First-principles data

| formula | symmetry | case | expt. | theory | result |
|---|---|---|---|---|---|
| copper chromium diselenide | R3m | - | - | HSE06 hybrid DFT | computed minimum direct band gap 1.69 eV |
| rubidium iron sulfide (RbFeS$_2$) | C2/c | - | ordered moment 1.8 μB (powder, for Fe, neutron diffraction) | r2SCAN meta-GGA | largest atom-resolved magnetic moment 3.27 Bohr magnetons; saturation magnetization 0.00 T; lowest energy among non-FM spin configurations, referenced to FM -587.7 meV per magnetic atom |
| Ba$_2$Se$_4$Si | Pnma | - | - | HSEsol | mean atomic volume 29 Å³/atom |
| cesium lutetium rhenium hydride (Cs$_2$LuReH$_6$) | Fm$\bar{3}$m | - | - | r2SCAN+rVV10 | density ρ 7.42 g/cm³; energy above the lowest-energy combination of other phases 486 meV/atom; atomization energy per atom 2.73 eV/atom |
| lutetium osmium iridium boride (Lu$_5$Os$_3$Ir$_8$B$_2$) | Amm2 | - | - | r2SCAN meta-GGA | density ρ 17.37 g/cm³; energy above the lowest-energy combination of other phases 30 meV/atom; atomization energy per atom 7.14 eV/atom; DOS(E$_F$) 0.62 per eV per atom |
| stannic oxide | C2/m | - | - | HSE06 hybrid DFT | net magnetization 0.0 μB/atom |
| manganese iron arsenide (MnFe$_2$As$_3$) | P6$_3$/mcm | - | - | r2SCAN meta-GGA | mean atomic volume 16 Å³/atom |
| scandium vanadium oxide (Sc$_2$V$_7$O$_{10}$) | P1 | - | - | r2SCAN+U | net magnetization 0.0 μB/atom |
| B$_2$C$_7$U$_7$ | Cmmm | - | - | r2SCAN meta-GGA | E$_f$ -0.3 eV/atom |
| LiBaInP2 | I-4m2 | - | - | HSEsol | computed bandgap 1.1 eV |
| AuI$_2$K$_5$O$_2$ | Pbam | - | - | r2SCAN meta-GGA | computed bandgap 2.5 eV |
| scandium silicide (Sc$_3$Si) | Cmcm | - | - | DFT (PBE) | density ρ 3.10 g/cm³; atomization energy per atom 4.68 eV/atom; DOS(E$_F$) 0.88 per eV per atom |
| Rb2NaAlBr6 | Fm-3m | - | - | HSE06 hybrid DFT | E$_f$ -1.6 eV/atom |
| sodium tetrafluoroscandate | C2/c | - | - | r2SCAN meta-GGA | density ρ 3.10 g/cm³; energy above the lowest-energy combination of other phases 37 meV/atom; atomization energy per atom 5.27 eV/atom |
| Sr3Ga2P4 | C2/c | - | - | r2SCAN+rVV10 | net magnetization 0.0 μB/atom |
| monoclinic dilithium carbonate | - | - | formation enthalpy -1215.9 kJ/mol (298 K) | r2SCAN+rVV10 | E$_f$ -2.0 eV/atom |
| GaMg$_2$N$_5$Si$_2$ | P2$_1$ | - | - | r2SCAN meta-GGA | E$_f$ -1.2 eV/atom |
| ZrRhZn2 | Fm-3m | - | - | r2SCAN meta-GGA | mean atomic volume 15 Å³/atom |
| intermetallic ScFe$_{12}$ | I4/mmm | - | - | r2SCAN meta-GGA | mean atomic volume 13 Å³/atom |
| Ag$_2$AlBS$_4$ | I$\bar{4}$ | - | - | r2SCAN meta-GGA | density ρ 4.25 g/cm³; energy above the lowest-energy combination of other phases 27 meV/atom; atomization energy per atom 4.03 eV/atom |
| cesium beryllium fluoride (CsBeF$_3$) | Pnma | - | volume 18.54 Å³/atom (diffraction) | DFT (PBE) | mean atomic volume 20 Å³/atom |
| intermetallic TaTc$_3$ | Pm$\bar{3}$m | spin polarisation off | - | r2SCAN meta-GGA | E$_f$ 0.0 eV/atom |
| magnesium chromium oxide (Mg$_5$Cr$_2$O$_7$) | P3m1 | - | - | r2SCAN+U | E$_f$ -2.6 eV/atom |
| tantalum iridium boride (TaIrB) | Pmma | - | - | DFT (PBE) | net magnetization 0.0 μB/atom |
| silver iron gallium sulfide (Ag$_5$Fe$_3$Ga$_2$S$_{10}$) | Pm | - | - | r2SCAN meta-GGA | largest atom-resolved magnetic moment 3.44 Bohr magnetons; saturation magnetization 0.00 T; lowest energy among non-FM spin configurations, referenced to FM -405 meV per magnetic atom |
| rhenium oxide (Re$_3$O$_8$) | P2/m | spin polarisation off | - | DFT (PBE) | E$_f$ -1.6 eV/atom |
| AsLa$_4$Te$_3$ | P6$_3$/mmc | - | - | r2SCAN meta-GGA | bulk elastic modulus 60 GPa |
| KAs2Te | P21/m | - | - | r2SCAN+rVV10 | density ρ 4.14 g/cm³; energy above the lowest-energy combination of other phases -6 meV/atom; atomization energy per atom 2.91 eV/atom |
| gadolinium cobalt boride (GdCo$_4$B$_4$) | P4$_2$/n | - | - | r2SCAN meta-GGA | mean atomic volume 10 Å³/atom |
| GdZnBr4Cl | P4/n | - | - | r2SCAN meta-GGA | density ρ 4.44 g/cm³; energy above the lowest-energy combination of other phases 44 meV/atom; atomization energy per atom 3.44 eV/atom |
| barium copper rhenium oxide (Ba$_4$Cu$_3$ReO$_{12}$) | R$\bar{3}$m | double counting: following, kelvin: 600 | - | PBEsol+DMFT at 600 K | magnetic-ion share of the DMFT DOS at the gap edge where that share is smaller (0 if gapless or if a wide band sets the gap) 0.0 % |
| intermetallic La$_3$Mg$_4$Ag$_2$ | P$\bar{6}$ | - | - | DFT (PBE) | mean atomic volume 27 Å³/atom |